* InGaO3 in Cm, neutral Cu interstitial, 30-atom cell, from the pure elements: PBEsol energy of formation 2.32 eV
* MoReSe<sub>4</sub> in #8, two-dimensional (2D) nanosheet, 2-layer stack: revPBE mean density of states in a window of roughly ±0.2 eV centred on E<sub>F</sub> 0.428 states/eV per atom
* manganese sulphate in #63: LDA largest local magnetic moment (spin contribution) 4.315 Bohr magnetons [expt.: ordered moment 4.8 μB (orthorhombic, for Mn, 4.2 K)]
* La2Sb in I4/mmm, (100) surface, 9.3 Å film: PBE mean density of states in a window of roughly ±0.2 eV centred on E<sub>F</sub> 1.401 states/eV per atom
* ZrNbMo<sub>2</sub>S<sub>8</sub> in #156, iron incorporated on the molybdenum sublattice (Fe<sub>Mo</sub>) (site 2 of 2), site fraction 1/6: PBE+D3(BJ) substitution energy 2.78 eV
* pseudobrookite-type trititanium pentaoxide(001) surface, 14.9 Å thick layer: r2SCAN mean density of states in a window of roughly ±0.2 eV centred on E<sub>F</sub> 0.339 states/eV per atom, spin polarisation of the electronic states near the Fermi level 18.05 %, largest local magnetic moment (spin contribution) 0.387 Bohr magnetons
* Al<sub>2</sub>PAs(010) surface in #8, 4.0 Å thick layer: PBEsol E<sub>vac</sub> − E<sub>VBM</sub> 5.85 eV
* Cu<sub>2</sub>CdSnTe<sub>2</sub>S<sub>2</sub> in #42: LDA (remark: doubtful: it includes the strain energy of another functional's geometry) enthalpy of formation -0.23 eV per atom
* CoNi<sub>3</sub>Si<sub>8</sub> in #65, gold incorporated on the nickel sublattice (Au<sub>Ni</sub>) (site 1 of 2), site fraction 1/6: SevenNet-0 (machine-learned potential) substitution energy 1.75 eV
* W<sub>2</sub>S<sub>3</sub>Se in #8: PET-OMat-S+D3(BJ) (machine-learned potential) atomic volume 18.2 Å3/atom
* Sn<sub>2</sub>SO<sub>3</sub> in #166: SCAN computed max. energy gap near E<sub>F</sub> 2.292 eV, computed gap between the highest occupied and lowest unoccupied levels 2.292 eV
* hafnium titanate(001) surface in #113, 18.5 Å thick layer: PBEsol E<sub>vac</sub> − E<sub>VBM</sub> 5.11 eV
* Ti2MnCo in Fm-3m, neutral Ti vacancy, 32-atom cell: PBEsol avg. 1NN radial relaxation around the defect (+ outward, − inward) 0.024 angstrom, max. displacement of host atoms 0.089 angstrom
* K<sub>2</sub>TaNbO<sub>6</sub> in #225: HSE06@PBE computed max. energy gap near E<sub>F</sub> 3.644 eV, computed gap between the highest occupied and lowest unoccupied levels 3.644 eV [expt.: KTa0.5Nb0.5O3 (alloy): band gap 3.6 eV]
* CoCu in P63/mmc, (10-10) surface, 4.3 Å film: PBE average nearest-neighbor distance ⟨d<sub>NN</sub>⟩ 2.383 angstrom, z<sub>max</sub> − z<sub>min</sub> of the slab's atomic positions 2.270 angstrom, minimum distance between any two atoms 2.303 angstrom
* Sc<sub>6</sub>Al<sub>3</sub>InN<sub>10</sub> in #38: r2SCAN Al–neighbour distance averaged over the 6 closest atoms 2.174 angstrom
* In<sub>2</sub>Ga<sub>2</sub>AlP<sub>5</sub> in #160: PET-OMat-S (machine-learned potential) modulus of rigidity (Hill average) 38.54 GPa, Hill-averaged Young's modulus 97.33 GPa, elastic constant C<sub>11</sub> 123.6 GPa, elastic constant C<sub>12</sub> 41.88 GPa, elastic constant C<sub>13</sub> 35.42 GPa, elastic constant C<sub>33</sub> 143.6 GPa
* cuprite (dicopper oxide): PBEsol enthalpy of formation -0.38 eV per atom [expt.: formation enthalpy -169 kJ/mol (298 K)]
* zinc-blende indium(III) phosphide in #216: WC hole effective mass (harmonic mean over directions) 0.102 m0 [expt.: hole mass 0.64 m_e]
* In<sub>5</sub>GaAs<sub>6</sub>(010) surface in #8, 6.5 Å thick layer: PBE conduction band minimum below the vacuum level 4.28 eV
* IrO2 in P42/mnm, (100) surface, 4.5 Å film: MACE-MPA-0 (machine-learned potential) surface energy γ 1.62 J/m²
* Li<sub>3</sub>SbTe<sub>4</sub> in #215, arsenic incorporated on the tellurium sublattice (As<sub>Te</sub>), site fraction 1/16: PBE lattice parameter along the a axis 6.791 angstrom, mean distance between the dopant and its 4 nearest neighbours 2.747 angstrom, relative change in volume per atom -1.686 %
* Sc3PbC in P4/mmm, under -1.5% of biaxial strain in the (001) plane (on the ordered crystal's own axes): PBE+SOC mean density of states in a window of roughly ±0.4 eV centred on E<sub>F</sub> 0.468 states/eV per atom
* AlBN<sub>2</sub>(010) surface in #8, 4.1 Å thick layer: optB88-vdW E<sub>vac</sub> − E<sub>VBM</sub> 5.13 eV
* CsK<sub>3</sub>Se<sub>6</sub> in #8: PBE electron effective mass m* 0.54 m0
* B1 zirconium mononitride, neutral oxygen at an interstitial site (O<sub>i</sub>), 32-atom cell, Zr-rich growth conditions: PBE energy of formation -0.13 eV
* RhCu<sub>5</sub>Al<sub>6</sub> in #47, neutral antisite rhodium on the copper sublattice (Rh<sub>Cu</sub>) (next to 8 Al, 5 Cu and 1 Rh), 24-atom supercell, referenced to the pure elements: r2SCAN (remark: doubtful: it includes the strain energy of another functional's geometry) energy of formation -2.08 eV
* 2H-WTe2 in P63/mmc, sheet, 3 layers: rev-vdW-DF2 conduction band minimum below the vacuum level 3.92 eV
* SnSSe in #11, two-dimensional (2D) nanosheet, 1 layer thick: PBE+D3(BJ) cleavage energy E<sub>cl</sub> 0.33 J/m²
* lanthanum orthotantalate(010) surface in #13, 17.0 Å thick layer: vdW-DF-cx conduction band minimum below the vacuum level 2.87 eV
* Rh in Fm-3m, (111) surface, 8.8 Å film: vdW-DF-C09 E<sub>vac</sub> − E<sub>F</sub> 5.22 eV [expt.: work function 5.46 eV (single crystal, (111) face, recommended value from a review of measurements)]
* delta-zinc dichloride(100) surface, 9.6 Å thick layer: TPSS conduction band minimum below the vacuum level 3.58 eV